Calculated properties

formula & space group & system & functional & remark & result & lab value \\
\hline
hexagonal MnCo$_{6}$P$_{4}$ (manganese cobalt phosphide) & P$\bar{6}$m2 & - & GGA-PBEsol & - & a-axis length 6.452 Å; lattice parameter c 3.285 Å & - \\
monoclinic Mo$_{3}$S$_{7}$TeV & Pm & - & r²SCAN+D3(BJ) & - & a-axis length 5.561 Å; cell length b 3.216 Å; lattice parameter c 12.42 Å & - \\
tetragonal Br$_{2}$Cl$_{4}$K$_{2}$W & I4/m & - & r²SCAN & - & a-axis length 6.922 Å; lattice parameter c 10.55 Å & - \\
tetragonal Sc-V-Ru compound Sc$_{3}$VRu$_{4}$ & P4/mmm & magnesium on the scandium site (14-fold site), 1 in 12 & r²SCAN & - & a-axis length 3.111 Å; lattice parameter c 12.73 Å; ⟨d⟩ from the doped site to its 14 NNs 2.915 Å; volumetric strain based on volume per atom -0.619 % & - \\
monoclinic Ge$_{2}$HfO$_{8}$Sn & Pm & fluorine on the oxygen site (site 6 of 8), 1 in 32 & r²SCAN & - & a-axis length 4.603 Å; cell length b 3.081 Å; lattice parameter c 9.277 Å; ⟨d⟩ from the doped site to its 3 NNs 2.164 Å; volumetric strain based on volume per atom 1.549 % & - \\
Zr3CAs & Cmcm & P substituting for As, 1 in 6 & r²SCAN & - & a-axis length 3.513 Å; cell length b 11.17 Å; lattice parameter c 8.761 Å; ⟨d⟩ from the doped site to its 8 NNs 2.798 Å; volumetric strain based on volume per atom -0.593 % & - \\
orthorhombic Y$_{2}$ScInN$_{4}$ (yttrium scandium indium nitride) & Pmm2 & titanium on the indium site, 1 in 4 & r²SCAN & - & a-axis length 3.325 Å; cell length b 4.768 Å; lattice parameter c 6.619 Å; ⟨d⟩ from the doped site to its 6 NNs 2.210 Å; volumetric strain based on volume per atom -1.760 % & - \\
monoclinic Ni-Ag-Cu-Sn compound Ni$_{3}$Ag$_{7}$Cu$_{2}$Sn$_{4}$ & Pm & cobalt on the copper site (next to 4 Ag, 4 Ni and 4 Sn), 1 in 4 & GGA-PBEsol & - & a-axis length 5.589 Å; cell length b 4.442 Å; lattice parameter c 10.36 Å; ⟨d⟩ from the doped site to its 12 NNs 2.776 Å; volumetric strain based on volume per atom -0.080 % & - \\
Cs2CdS2 & Ibam & Br substituting for S, 1 in 12 & HSE & - & a-axis length 7.785 Å; cell length b 14.00 Å; lattice parameter c 6.689 Å; volumetric strain based on volume per atom 2.680 % & - \\
monoclinic Ru-Co-Ag-Al compound Ru$_{3}$CoAgAl$_{5}$ & Cm & iridium on the ruthenium site (next to 1 Ag, 7 Al, 2 Co and 4 Ru), 1 in 9 & r²SCAN & - & a-axis length 14.51 Å; cell length b 3.097 Å; lattice parameter c 6.355 Å; ⟨d⟩ from the doped site to its 14 NNs 2.806 Å; volumetric strain based on volume per atom 0.158 % & - \\
hexagonal La-Co-Zn compound La$_{6}$CoZn$_{2}$ & P$\bar{6}$2m & gold on the zinc site, 1 in 6 & r²SCAN & - & a-axis length 8.763 Å; lattice parameter c 3.840 Å; ⟨d⟩ from the doped site to its 11 NNs 3.435 Å; volumetric strain based on volume per atom 0.130 % & - \\
monoclinic Sr$_{2}$RuTlO$_{6}$ (strontium ruthenium thallium oxide) & C2/m & lanthanum on the strontium site, 1 in 6 & r²SCAN & not the ground state & a-axis length 9.901 Å; cell length b 5.758 Å; lattice parameter c 5.863 Å; ⟨d⟩ from the doped site to its 5 NNs 2.429 Å; volumetric strain based on volume per atom 0.811 % & - \\
WC-type NbN & P-6m2 & As substituting for Nb, 1 in 18 & r²SCAN & - & a-axis length 2.952 Å; lattice parameter c 2.889 Å; ⟨d⟩ from the doped site to its 6 NNs 2.381 Å; volumetric strain based on volume per atom 0.383 % & - \\
monoclinic BaBiO3 & C2/m & - & HSE & - & a-axis length 10.60 Å; cell length b 6.137 Å; lattice parameter c 6.182 Å; conventional unit cell angle β 125.3 deg & a = 6.182, b = 6.136, c = 8.663 Å (monoclinic distorted perovskite, ceramic, 300 K, X-ray powder diffraction, on the paper's own axes) \\
monoclinic In$_{3}$GaAl$_{2}$P$_{6}$ (indium gallium aluminum phosphide) & Cm & - & r²SCAN & - & a-axis length 17.56 Å; cell length b 4.014 Å; lattice parameter c 8.035 Å & - \\
hexagonal Mg-Ir-Pt-Al compound Mg$_{4}$IrPtAl$_{2}$ & P$\bar{6}$m2 & - & r²SCAN & - & a-axis length 4.325 Å; lattice parameter c 8.686 Å; density 6.356 g/cm3; avg. NN distance r$_{NN}$ 2.676 Å; closest atom–atom distance 2.497 Å & - \\
rhombohedral Au1 Ba2 N1 & R-3m & - & HSE & - & a-axis length 4.066 Å; lattice parameter c 23.98 Å; density 7.048 g/cm3; avg. NN distance r$_{NN}$ 2.940 Å; closest atom–atom distance 2.772 Å & - \\
monoclinic Pd-Cu compound Pd$_{2}$Cu$_{3}$ & C2/m & lithium on the palladium site, 1 in 12 & r²SCAN & - & a-axis length 8.234 Å; cell length b 3.734 Å; lattice parameter c 5.829 Å; ⟨d⟩ from the doped site to its 12 NNs 2.615 Å; volumetric strain based on volume per atom -0.785 % & - \\
cubic Sr$_{3}$Ta$_{4}$O$_{12}$ (strontium tantalum oxide) & Im$\bar{3}$ & calcium on the strontium site, 1 in 6 & r²SCAN & - & a-axis length 7.967 Å; ⟨d⟩ from the doped site to its 12 NNs 2.778 Å; volumetric strain based on volume per atom -0.779 % & - \\
rhombohedral Zr$_{3}$O (zirconium oxide) & R$\bar{3}$c & cobalt on the zirconium site, 1 in 24 & r²SCAN & - & a-axis length 5.652 Å; lattice parameter c 15.48 Å; ⟨d⟩ from the doped site to its 2 NNs 2.618 Å; volumetric strain based on volume per atom -0.732 % & - \\
tetragonal Hf-Pt-Zn compound HfPt$_{9}$Zn$_{2}$ & P4/mmm & nickel on the platinum site (site 3 of 4), 1 in 18 & r²SCAN & - & a-axis length 3.950 Å; lattice parameter c 11.55 Å; ⟨d⟩ from the doped site to its 12 NNs 2.719 Å; volumetric strain based on volume per atom -1.220 % & - \\
orthorhombic Y-Fe-In compound YFeIn$_{5}$ & Pmmm & - & GGA-PBEsol & - & a-axis length 4.530 Å; cell length b 4.533 Å; lattice parameter c 7.444 Å & - \\
cubic Gd$_{2}$O$_{3}$ & - & potassium on the gadolinium site (site 1 of 2), 1 in 16 & GGA-PBEsol & - & a-axis length 10.75 Å; ⟨d⟩ from the doped site to its 6 NNs 2.615 Å; volumetric strain based on volume per atom 0.859 % & - \\
Sn3Si3CGe5 & Cm & - & r²SCAN & - & a-axis length 13.22 Å; cell length b 3.994 Å; lattice parameter c 11.30 Å & - \\